Computed values

PbSnSSe (space group Pmm2)
functional: PBEsol
remark: doubtful: it includes the strain energy of another functional's geometry
E_f: -0.46 eV per atom

MoN2Nb (space group P-6m2)
functional: MACE-MPA-0 (machine-learned potential)
K0: 424 GPa

Na2HCl (space group R-3m), +1% biaxial strain in the (0001) plane
functional: PBE+D2
volume: 17.9 A^3/atom

LT-GePtTi, uniaxial strain ε = +0.8% along [001]
functional: PBEsol
E_strain: 0.330 meV atom⁻¹
axial stress under uniaxial loading (tensile positive): 0.914 GPa

CdS4Zn3 (space group P3m1), under biaxial strain of -1.5% in the (0001) plane
functional: Stillinger-Weber (force field)
volume: 20.6 A^3/atom

Sb2SeTe2, 2D slab, uniaxial strain εxx = +2%, x ∥ shortest lattice vector
functional: PBEsol
calculated minimum direct band gap: 0.863 eV

Ba5Co17Si8 (space group Amm2)
functional: PBE
largest single-site spin moment (m_max): 1.290 μB

Se4SiSn (space group C2), under biaxial strain of +0.5% in the (001) plane
functional: HSE06@PBE
calculated minimum direct band gap: 1.780 eV

Li2NiO8W2 (space group P-1), under biaxial strain of +1% in the (010) plane
functional: LDA+U
largest single-site spin moment (m_max): 1.734 μB
lab value: unstrained Li2NiO8W2 (triclinic, P-1): ordered moment = 1.8 μB (for Ni, 1.5 K, neutron powder diffraction)

Sc2AlGaP4 (space group P3m1)
functional: PBE
calculated minimum direct band gap: 1.535 eV

BaC2CaO6 (space group R-3m)
functional: PBEsol
volume: 13.9 A^3/atom
lab value: BaC2CaO6 (P21): volume = 13.45 Å³/atom (diffraction)

rock-salt ZrN (space group Fm-3m), +1.5% biaxial strain in the (001) plane
functional: PBE
volume: 12.4 A^3/atom
lab value: unstrained ZrN (Fm-3m): volume = 11.99 Å³/atom (diffraction)